Compound  Space group  Functional  Result  measured
downeyite (SeO<sub>2</sub>)  -  LAK  lattice parameter along the a axis 8.510 angstrom; c-axis length 5.129 angstrom  a = 8.35, c = 5.08 Å (selenolite, 299 K, X-ray diffraction)
rhombohedral Ni<sub>3</sub>S<sub>2</sub>  -  DFT-LDA  lattice parameter along the a axis 5.581 angstrom; c-axis length 6.931 angstrom  a = 5.73, c = 7.13 Å (heazlewoodite)
TiBe12  I4/mmm  rev-vdW-DF2  lattice parameter along the a axis 7.311 angstrom; c-axis length 4.132 angstrom  a = 7.36, c = 4.195 Å (ThMn12 type)
MgAgAs-type ErPdSb  -  optB88-vdW  lattice parameter along the a axis 6.550 angstrom  a = 6.472 Å (single crystal, single-crystal X-ray diffraction)
Zr<sub>5</sub>Pb<sub>3</sub>  P6<sub>3</sub>/mcm  optB88-vdW  lattice parameter along the a axis 8.642 angstrom; c-axis length 5.861 angstrom  a = 8.529, c = 5.864 Å (D8_8)
γ-CuCl  -  HSEsol  lattice parameter along the a axis 5.343 angstrom  a = 5.406 Å (γ, cubic, 298 K)
calcite-type GaBO<sub>3</sub>  -  BLYP  lattice parameter along the a axis 4.659 angstrom; c-axis length 14.608 angstrom  a = 4.566, c = 14.176 Å (single crystal, 100 K, single-crystal X-ray diffraction)
Pd<sub>2</sub>HfIn  Fm-3m  DFT (PBEsol)  lattice parameter along the a axis 6.505 angstrom  a = 6.534 Å (polycrystal, powder X-ray diffraction)
AgBiP<sub>2</sub>Se<sub>6</sub>  R-3  HSEsol  lattice parameter along the a axis 6.615 angstrom; c-axis length 40.772 angstrom  a = 6.652, c = 39.615 Å (single crystal, 298 K, single-crystal X-ray diffraction)
Ba2YCu4O8  Cmmm  DFT (PBE)  lattice parameter along the a axis 3.886 angstrom; b 27.509 angstrom; c-axis length 3.884 angstrom  a = 3.871, b = 27.231, c = 3.84 Å (295 K, diffraction, on the paper's own axes)
YNiGe<sub>3</sub>  Cmmm  r²SCAN+rVV10  lattice parameter along the a axis 4.058 angstrom; b 21.435 angstrom; c-axis length 4.064 angstrom  a = 4.054, b = 21.52, c = 4.062 Å (orthorhombic SmNiGe3-type, 300 K, Cmmm setting, powder x-ray diffraction with Si reference, on the paper's own axes)
Ba3Ta2Se9  P21/c  HSEsol  lattice parameter along the a axis 7.285 angstrom; b 12.375 angstrom; c-axis length 17.505 angstrom; unit-cell angle β 97.50 °  a = 7.358, b = 12.374, c = 17.593 Å (monoclinic Ba3TM2Se9 type, 273 K, single-crystal XRD, on the paper's own axes)
CsDyZnTe3  Cmcm  SCAN  lattice parameter along the a axis 4.391 angstrom; b 17.049 angstrom; c-axis length 11.638 angstrom  a = 4.384, b = 16.709, c = 11.619 Å (153 K, diffraction, on the paper's own axes)
BiPS4  Ibca  HSE06 hybrid DFT  lattice parameter along the a axis 11.216 angstrom; b 10.700 angstrom; c-axis length 20.108 angstrom  a = 10.601, b = 11.112, c = 19.661 Å (diffraction, on the paper's own axes)
BaHgS2  Pmc21  r2SCAN meta-GGA  lattice parameter along the a axis 4.249 angstrom; b 14.483 angstrom; c-axis length 7.397 angstrom  a = 4.217, b = 14.409, c = 7.335 Å (296 K, diffraction, on the paper's own axes)
Ba<sub>2</sub>BiFeS<sub>5</sub>  Pnma  r²SCAN+D4  lattice parameter along the a axis 12.138 angstrom; b 8.891 angstrom; c-axis length 8.899 angstrom  a = 12.096, b = 8.893, c = 8.824 Å (orthorhombic Pnma, powder, 300 K, synchrotron XRPD Rietveld, on the paper's own axes)